Computed values

| crystal | symmetry | system | measured | functional | remark | result |
|---|---|---|---|---|---|---|
| MgAs2O4 | P42/mbc, #135 | - | - | HSE | - | calculated Eg^dir 4.17 eV; theoretical density 4.00 g cm⁻³ |
| Zr2CuSb3 | P-4m2, #115 | - | - | PBEsol, Reuss's bound at 300 K | - | bulk modulus in the Reuss approximation at 300 K calculated with the PBEsol functional 99.3 GPa |
| LiLaSbH | P3m1 | - | - | r²SCAN | - | theoretical density 5.75 g cm⁻³; cohesion energy 3.66 eV/atom |
| KLiHfS3 | Cmcm | - | - | r2SCAN+rVV10 | - | net magnetic moment μ 0.0 μB/atom |
| Na2Au3Sn | R-3m, #166 | - | - | r2SCAN with the coupling to phonons | - | r2SCAN Sommerfeld coefficient 4.85 mJ/(mol K²) |
| Nb3Ga2 | P4/mbm, #127 | - | - | r2SCAN+rVV10 | - | theoretical density 8.36 g cm⁻³; ΔE vs. competing phases -35 meV atom⁻¹; cohesion energy 5.74 eV/atom; DOS at the Fermi level 0.36 per eV per atom |
| Cs2MgF4 | I4/mmm, #139 | - | - | r²SCAN | - | net magnetic moment μ 0.0 μB/atom |
| CsCl-type nickel monoaluminide | - | - | resistivity = 8.4 μΩ cm (β, 298 K) | r²SCAN | - | electron-phonon resistivity at 300 K 5 uOhm cm |
| rubidium calcium tantalate | P4/mmm, #123 | - | - | a calculation of effective masses (r2SCAN on HSE06's structure, without spin-orbit coupling) | - | average effective mass of holes 3.43 m_0; conduction-band density of states effective mass 0.88 m_0; m*e along the lightest axis 0.30 m_0; vertical energy gap from the conduction band edge to the next band up 0.21 eV; valence-band DOS effective mass 9.65 m_0; minimum eigenvalue of the hole effective-mass tensor 2.30 m_0 |
| MgBeSe2 | I-42d, #122 | - | - | r²SCAN | - | CBM effective mass 0.39 m_0 |
| CaZn2As2 | P-3m1, #164 | - | volume = 21.03 Å³/atom (diffraction) | r²SCAN | - | V/N 21 Å3/atom |
| hafnium silicon telluride | P4/nmm, #129 | - | - | r²SCAN | - | ħω_p (r²SCAN) 3.70 eV; ρ(300 K) for 8 nm × 8 nm wire from r2SCAN 30.1 uOhm cm; electrical resistivity due to phonon scattering at 77 K, calculated with Ziman's formula and the r2SCAN functional 1.82 uOhm cm; temperature coefficient of the phonon-limited resistivity at 300 K in r2SCAN 0.40 % per K; Drude mean free time of electrons at 300 K from the r2SCAN functional 22.4 fs; resistivity ratio of the least conductive to the most conductive direction at the r2SCAN level 18.36 |
| scandium chloride | P63/mmc, #194 | - | ScCl3 (R-3): formation enthalpy = -922 kJ/mol (298 K) | HSE06+D3 | - | formation energy -2.3 eV/atom |
| hafnium oxide | Pmn21, #31 | - | - | DFT-LDA | - | net magnetic moment μ 0.0 μB/atom |
| AgFeSe2 | P-4m2, #115 | - | - | HSE | - | calculated Eg^dir 1.42 eV |
| LaY2Ag3 | P-3m1 | - | - | r²SCAN | - | net magnetic moment μ 0.0 μB/atom |
| thenardite (sodium sulfate) | - | - | density = 2.7 g/cm³ (thenardite, specific gravity), cohesive energy = 687.7 kcal/mol (standard atomization enthalpy) | r²SCAN | - | theoretical density 2.70 g cm⁻³; ΔE vs. competing phases -144 meV atom⁻¹; cohesion energy 4.32 eV/atom |
| cubic double perovskite lead scandium antimonate | - | - | - | HSE | - | calculated band gap 3.9 eV |
| Sb2As2Se5I2 | C2, #5 | gap: HSE06, wavelength: 589, thickness: 500 | - | r2SCAN+rVV10 | - | calculated Kane energy at the minimum direct band gap 0.26 eV |
| KTh2Se4S2 | Immm, #71 | - | - | r2SCAN+rVV10 | - | width of the photon-energy range with indefinite permittivity 1.87 eV; C*ab 11; lightness in CIE L*a*b* colour space 63; colour coordinate a* 3; yellowness (b*) 11; smallest principal plasma frequency ħω_p 0.11 eV |
| Li6CoF8 | Fm-3m | - | - | r2SCAN+U | - | V/N 9 Å3/atom |
| RbSeO2F | Cmc21 | - | - | r²SCAN | - | formation energy -1.6 eV/atom |
| Co2(CN2)3 | R-3c, #167 | - | - | r²SCAN | - | net magnetic moment μ 0.0 μB/atom |
| gallium selenide | R3m, #160 | - | - | HSE | - | net magnetic moment μ 0.0 μB/atom |
| CaIn2Se4 | R-3m | - | - | r2SCAN+rVV10 | - | calculated band gap 1.5 eV |
| Ge2Te3Br4 | P-3m1, #164 | - | - | r²SCAN | or more | hole effective mass in the heaviest direction 50 m_0 |
| BaSrCu2 | P-6m2 | - | - | r2SCAN+rVV10 | - | theoretical density 4.49 g cm⁻³; ΔE vs. competing phases 3 meV atom⁻¹; cohesion energy 3.14 eV/atom; DOS at the Fermi level 0.58 per eV per atom |
| Cs2Pb2ClF5 | Imm2 | - | - | r2SCAN+rVV10 | - | theoretical density 5.63 g cm⁻³; ΔE vs. competing phases 49 meV atom⁻¹; cohesion energy 3.92 eV/atom |
| ordered K0.5Na0.5Cl | Imma, #74 | - | - | r2SCAN+rVV10 | - | V/N 26 Å3/atom |
| yttrium scandate | R3c, #161 | - | YScO3 (perovskite, Pnma): density = 4.931 g/cm³ (from unit-cell volume) | r²SCAN | - | theoretical density 4.71 g cm⁻³; ΔE vs. competing phases 36 meV atom⁻¹; cohesion energy 7.17 eV/atom |
| KHfF5 | C2221, #20 | - | - | r2SCAN+rVV10 | - | V/N 18 Å3/atom |
| Sr3CdTa2O9 | P-3m1, #164 | - | - | HSE | - | calculated Eg^dir 5.28 eV |